Calculated properties

- sodium hexafluoroarsenate (#225): PBEsol+D3 formation energy from the elements -2.28 eV atom⁻¹
- Mg2Zn3Te5 (R3m), Cl substituting for Te (site 4 of 5), 1 in 20: RPBE theoretical largest energy gap near the Fermi level 1.276 eV, theoretical HOMO-LUMO gap 0.000 eV
- AgTaS3 (Cmcm): DFT-PBE cell length a 3.393 Å, b-axis length 14.31 Å, lattice constant c 7.778 Å [observed: a = 3.376, b = 14.061, c = 7.749 Å (diffraction, on the paper's own axes)]
- W3Mo intermetallic (#71): EAM (force field) average volume per atom 15.9 Å³/atom
- InSbTe3 (#160), two-dimensional crystal, 2-layer slab: PBE+D3(BJ) (remark: doubtful) near-Fermi-level density of states (DOS, window half-width ≈ 0.2 eV) 0.117 states/eV per atom
- Ba2TeS5 (#35): DFT-PBE formation energy from the elements -1.20 eV atom⁻¹
- TaNbP2 (Imm2), (100) surface, 5.0 Å film: DFT (r2SCAN) electron work function 4.65 eV
- Ga2Al3As5 (Cm), (11-20) surface, 8.0 Å film: SCAN EA 4.09 eV
- Ge5Si9 (#160), neutral vacant germanium site (site 2 of 5), in the silicon-rich limit, using a cell of 42 atoms: PET-MAD-S 1.6 (machine-learned potential) defect formation energy 3.25 eV
- CaBi2 (Cmcm): revPBE+D3(BJ) (remark: doubtful: it includes the strain energy of another functional's geometry) formation energy from the elements -0.65 eV atom⁻¹
- yttrium niobate (#4): MACE-MPA-0 (machine-learned potential) min. optical phonon freq. at Γ (imag. as negative) 95.25 cm-1
- zinc tin antimonide, (110) thin film, ~9 Å thick, outermost Sb replaced by As: DFT-PBE EA 4.36 eV
- CuAu-ordered Ga2AsP (P-4m2): DFT-PBE theoretical bandgap 0.81 eV [observed: Ga2AsP (alloy, F-43m): band gap 2.0 eV (300 K)]
- zirconium titanate (010) (#18), 12.8 Å thick film: HSE03 ionization potential 7.51 eV
- CsCl-type CuY (110), 12.1 Å thick film: DFT (LDA) near-Fermi-level density of states (DOS, window half-width ≈ 0.2 eV) 0.741 states/eV per atom
- TiSSe (#156): PBE+D3(BJ) average volume per atom 19.3 Å³/atom